Simulation summary

We ran HSE06 on Tl2Te3 [C2/c] and found that its computed minimum direct band gap is 1.19 eV. As measured, it has a band gap of 0.7 eV (single crystal, conductivity and Hall effect).
We ran PBE on SrCu2Si2 [I4/mmm] and found that its heat of formation is -0.36 eV atom⁻¹.
We ran optB86b-vdW on Ca3Cu2O4Cl2 [I4/mmm] and found that its density is 4.06 g/cm³, its formation energy ΔEcp relative to the most competing phases is 0 meV/atom and its DOS at the Fermi level is 0.14 per eV per atom.
We ran r2SCAN on OsRhAl2 [I4/mmm] and found that its heat of formation is -0.83 eV atom⁻¹.
When TlNbWO6 [Ima2] is calculated with HSE06, the computed minimum direct band gap is 4.35 eV.
When YRhP [P63/mmc] is calculated with r2SCAN, the cell volume per atom is 18.6 Å3/atom.
When 2H-YCuO2 (temperature: 300, grain: 20) is calculated with Boltzmann equation in r2SCAN, the κl,avg (300 K, phonon BTE, r2SCAN) is 21.74 W/m·K, the κ_lat along the lowest-conductivity axis (T = 300 K, BTE, r²SCAN) is 19.45 W/m·K, the max/min LTC anisotropy at 300 K (DFT-r2SCAN + BTE) is 1.35, the mean ratio of phonon line width to phonon frequency at 300 K (DFT-BTE, r2SCAN) is 1.7 %, the off-diagonal fraction κOD/κL at 300 K (BTE, r2SCAN) is 1 % and the r2SCAN κph at 300 K for a crystallite size of 20 nm is 4.9 W/m·K.
When TlPt2S3 [P-3m1] is calculated with r2SCAN+rVV10, the minimum optical phonon frequency at q = 0 is 50 1/cm and the highest zone-centre phonon wavenumber with the longitudinal-optical (LO) correction is 356 1/cm.
We ran r2SCAN+rVV10 on AgHgSBr [Pmma] and found that its density is 6.70 g/cm³ and its E_coh is 2.47 eV atom⁻¹. When AgHgSBr (orthorhombic) is measured, the density is 6.59 g/cm³ (X-ray density).
We ran r2SCAN on the (201) face of Nb6SnSb [Pm-3] and found that its γ_surf is 2.08 J m⁻².
When Pb3Pt7Se12 [Cm] is calculated with HSE06, the formation energy ΔEcp relative to the most competing phases is 16 meV/atom.
We ran r2SCAN on LiYPd [P-62m] and found that its heat of formation is -0.58 eV atom⁻¹.
We ran r2SCAN+rVV10 on KI3Cl2 [C2] and found that its cell volume per atom is 36.5 Å3/atom.
We ran LDA on BCl3 [P6_3/m] and found that its TDDFT absorption depth at 30.4 nm is 299.3 nm, its TDDFT absorption depth at 58.4 nm is 11.5 nm, its TDDFT reflectance at 30.4 nm is 0.25 %, its TDDFT reflectance at 58.4 nm is 7.4 % and its α⁻¹(30.4 nm)/α⁻¹(58.4 nm) is 26.1.
When RaZnSbP [P4/nmm] is calculated with r2SCAN+rVV10, the width of the energy window where the principal components of Re ε differ in sign is 1.09 eV, the CIELAB chroma C*ab is 12, the lightness index L* is 59, the color coordinate a* is 10, the b* value is -7 and the smallest principal plasma frequency ħω_p is 1.08 eV.
When K5(CN2)2(N3) [I4/mmm] is calculated with r2SCAN+rVV10, the net spin moment is 0.00 μB/atom.
We ran HSE06 on Ca2Nb2O7 [P2_1] and found that its computed minimum direct band gap is 4.59 eV.
We ran a learned potential, at 300 K with vibrations, on a structure that the potential relaxed and DFT didn't on Li4MnZr2Br12 [Cmmm] and found that its finite-temperature volume V at 300 K (MLIP, vibrations included) is 25.80 Å3/atom.
When Zr4RhCu [P4/nbm] is calculated with isotropic Eliashberg theory in PBEsol, the isotropic Eliashberg Tc is 1.5 K.
When Sc3Cd3CN [P3m1] is calculated with PBEsol, the net spin moment is 0.00 μB/atom.
We ran PBEsol on CaZr2N3 [Immm] and found that its cell volume per atom is 12.4 Å3/atom.
When LiScRhGe [F-43m] is calculated with PBEsol, the heat of formation is -0.75 eV atom⁻¹.
When BaNiSb3 [Pm-3m] is calculated with r2SCAN+rVV10, the cell volume per atom is 27.3 Å3/atom.
We ran r2SCAN on K4ZnAs2 [R-3m] and found that its computed Kane energy at the minimum direct band gap is 0.00 eV.